Simulation summary

Stillinger-Weber (force field) gives CdHg$_{4}$STe$_{4}$ (Imm2, orthorhombic) a modulus of rigidity (Hill average) of 16.78 GPa and an E$_{Hill}$ of 44.83 GPa.
PBEsol predicts that wurtzite ZnSe (P63mc) has a modulus of rigidity (Hill average) of 28.05 GPa, an E$_{Hill}$ of 73.50 GPa, a C$_{11}$ of 104.8 GPa, a C$_{12}$ of 49.70 GPa and a C$_{13}$ of 37.33 GPa. In the lab, ZnSe (F-43m) shows a shear modulus of 29.1 GPa and a Young's modulus of 67 GPa (polycrystal, standard CVD).
SevenNet-0 (machine-learned potential) gives SnRuBa$_{2}$O$_{6}$ (Fm$\bar{3}$m, no. 225) a modulus of rigidity (Hill average) of 63.48 GPa, an E$_{Hill}$ of 165.0 GPa, an isotropic Poisson ratio (VRH) of 0.300, a longitudinal wave speed c$_{L}$ in a polycrystal of 5.678 km/s, a shear sound speed (polycrystalline) of 3.035 km/s and a Debye characteristic temperature from elastic data of 416.5 K.
SevenNet-l3i5 (machine-learned potential) predicts that LiReO4 (Fd-3m) has a modulus of rigidity (Hill average) of 9.05 GPa, an E$_{Hill}$ of 25.11 GPa, an isotropic Poisson ratio (VRH) of 0.388, a longitudinal wave speed c$_{L}$ in a polycrystal of 3.166 km/s, a shear sound speed (polycrystalline) of 1.355 km/s and a Debye characteristic temperature from elastic data of 187.2 K.
SevenNet-0 (machine-learned potential) gives MgGeO$_{3}$ (Cm, monoclinic) a modulus of rigidity (Hill average) of 45.17 GPa, an E$_{Hill}$ of 116.7 GPa, an isotropic Poisson ratio (VRH) of 0.292, a longitudinal wave speed c$_{L}$ in a polycrystal of 5.997 km/s, a shear sound speed (polycrystalline) of 3.252 km/s and a Debye characteristic temperature from elastic data of 481.9 K. When MgGeO3 (ilmenite structure, R-3) is measured, the longitudinal speed of sound is 7.97 km/s (polycrystal) and the transverse speed of sound is 4.21 km/s (polycrystal).
PET-OMat-S (machine-learned potential) predicts that Ti2AlN3 (C2/m) has a modulus of rigidity (Hill average) of 170.4 GPa, an E$_{Hill}$ of 420.0 GPa, an isotropic Poisson ratio (VRH) of 0.232, a longitudinal wave speed c$_{L}$ in a polycrystal of 9.991 km/s, a shear sound speed (polycrystalline) of 5.899 km/s and a Debye characteristic temperature from elastic data of 924.9 K.
LDA predicts that ScAlSb$_{2}$ (P3m1, trigonal) has a modulus of rigidity (Hill average) of 9.17 GPa, an E$_{Hill}$ of 25.93 GPa, a C$_{11}$ of 66.86 GPa, a C$_{12}$ of 35.45 GPa and a C$_{13}$ of 41.25 GPa.
SevenNet-0+D3(BJ) (machine-learned potential) gives CdZn$_{2}$HgSe$_{2}$Te$_{2}$ (Cmm2, orthorhombic) a modulus of rigidity (Hill average) of 11.72 GPa, an E$_{Hill}$ of 32.57 GPa, an isotropic Poisson ratio (VRH) of 0.390, a longitudinal wave speed c$_{L}$ in a polycrystal of 3.229 km/s, a shear sound speed (polycrystalline) of 1.372 km/s and a Debye characteristic temperature from elastic data of 151.0 K.
SevenNet-l3i5 (machine-learned potential) predicts that NaBiNb$_{2}$O$_{6}$ (Fm$\bar{3}$m, cubic) has a modulus of rigidity (Hill average) of 53.88 GPa, an E$_{Hill}$ of 146.0 GPa, a C$_{11}$ of 329.5 GPa, a C$_{12}$ of 86.47 GPa, a C$_{44}$ of 29.02 GPa and an isotropic Poisson ratio (VRH) of 0.355.
MACE-MPA-0 (machine-learned potential) gives Fe$_{3}$Ag$_{3}$Sb$_{2}$ (P4mm, tetragonal) a modulus of rigidity (Hill average) of 21.79 GPa, an E$_{Hill}$ of 59.85 GPa, a C$_{11}$ of 124.0 GPa, a C$_{12}$ of 65.38 GPa, a C$_{13}$ of 60.58 GPa and a C$_{33}$ of 95.30 GPa.
PET-OMat-S+D3(BJ) (machine-learned potential) predicts that MgZn$_{2}$S$_{2}$Se (P3m1, trigonal) has a modulus of rigidity (Hill average) of 23.88 GPa, an E$_{Hill}$ of 63.85 GPa, a C$_{11}$ of 106.3 GPa, a C$_{12}$ of 48.03 GPa, a C$_{13}$ of 40.74 GPa and a C$_{33}$ of 115.0 GPa.
GFN1-xTB (tight binding) predicts that zinc-blende GaAs (F-43m) has a modulus of rigidity (Hill average) of 29.40 GPa, an E$_{Hill}$ of 75.06 GPa, a C$_{11}$ of 83.68 GPa, a C$_{12}$ of 42.18 GPa, a C$_{44}$ of 37.13 GPa and an isotropic Poisson ratio (VRH) of 0.277. When GaAs (F-43m) is measured, the shear modulus is 46.6 GPa, the Young's modulus is 120.4 GPa (zincblende, isotropic polycrystal average), the C11 is 119 GPa (300 K), the C12 is 53.4 GPa (zincblende), the C44 is 59 GPa (cubic, single crystal, 298 K, adiabatic) and the Poisson's ratio is 0.244 (isotropic average of measured elastic constants).